Within B3LYP, FeGe(OH)6 [No. 1] is found to have a formation energy of -1.3 eV/atom.
tetragonal scheelite bismuth vanadate was studied in rev-vdW-DF2, where its formation energy equals -2.1 eV/atom.
As measured, Ni4B3 (Pnma) has a formation enthalpy of -179.1 kJ/mol (orthorhombic, 298 K). Within PET-OMATPES (a learned potential that was trained on r²SCAN), at its own relaxed structure and not DFT's, orthorhombic Ni4B3 is found to have a formation energy of -0.3 eV/atom.
Tb4GaSbS9 [No. 41] was studied in vdW-DF-cx, where its formation energy equals -1.7 eV/atom.
In the lab, ErFeO3 (Pnma) shows a formation enthalpy of -1400 kJ/mol (298.15 K, solid-state electrochemical cells and DSC). Within HSE06+D3, erbium orthoferrite (ErFeO3) [No. 62] is found to have a formation energy of -2.9 eV/atom.
Measurements on Pr2O3 (P-3m1) find a formation enthalpy of -1810 kJ/mol (powder, 298 K, solution calorimetry). Within HSE06+D3, A-type Pr2O3 [P-3m1] is found to have a formation energy of -3.5 eV/atom.
Experimentally, Mg2Pb (Fm-3m) has a formation enthalpy of -52.72 kJ/mol. Within RPA, antifluorite magnesium plumbide (r2SCAN-optimized structure) is found to have a formation energy of -0.2 eV/atom.
Experimentally, TlBr (Pm-3m) has a formation enthalpy of -173 kJ/mol (CsCl type). CsCl-type TlBr [Pm-3m] was studied in BLYP, where its formation energy equals -0.9 eV/atom.
Within r2SCAN meta-GGA, CsPbI2Br [No. 62] is found to have a formation energy of -1.3 eV/atom.
Within vdW-DF2, iron pyroborate (Fe2B2O5) [No. 2] is found to have a formation energy of -2.0 eV/atom.
STGS (Sr3Ga3TaSi2O14) [No. 150] was studied in PBE0, where its formation energy equals -2.8 eV/atom.
Within optB86b-vdW, PdPb2 [No. 140] is found to have a formation energy of -0.2 eV/atom.
Experimentally, AuIn2 (Fm-3m) has a formation enthalpy of -18 kcal/mol, or -0.26 eV/atom (298.15 K). blue gold (AuIn2) was studied in BEEF-vdW, where its formation energy equals -0.2 eV/atom.
Within r2SCAN meta-GGA, Li2ZnGe [No. 216] is found to have a formation energy of -0.4 eV/atom.
double perovskite Sr2CaWO6 [No. 14] was studied in RPBE, where its formation energy equals -2.6 eV/atom.
Experiment gives ZrSi (Pnma) a formation enthalpy of -37 kcal/mol (FeB type, 298 K). FeB-type zirconium monosilicide was studied in PBE+D3, where its formation energy equals -1.0 eV/atom.
terbium iron garnet (Tb3Fe5O12) was studied in B3LYP, where its formation energy equals -2.6 eV/atom.
When SrO2 (I4/mmm) is measured, the formation enthalpy is -151.71 kcal/mol. strontium peroxide (SrO2) [No. 139] was studied in HSE06 hybrid DFT, where its formation energy equals -1.9 eV/atom.
strontium lithium nitridoaluminate (LiSrAl3N4) [No. 2] was studied in r2SCAN meta-GGA, where its formation energy equals -1.4 eV/atom.
Ba3Ho2P4S16 [No. 60] was studied in B3LYP, where its formation energy equals -1.3 eV/atom.
Experimentally, ScRh3 (Pm-3m) has a formation enthalpy of -206.8 kJ/mol (powder, direct synthesis calorimetry). Within r²SCAN+D4, ScRh3 [Pm-3m] is found to have a formation energy of -0.6 eV/atom.
Fe2VSn [Fm-3m] was studied in HSE06+D3, where its formation energy equals 0.0 eV/atom.
Within r²SCAN+rVV10, Ba6Al4(B6O13)(B6O14)(BO3)2 [No. 2] is found to have a formation energy of -3.0 eV/atom.
In experiments on GdPd (Cmcm), the formation enthalpy is -165 kJ/mol (by direct synthesis calorimetry). Within vdW-DF2, GdPd [No. 63] is found to have a formation energy of -1.0 eV/atom.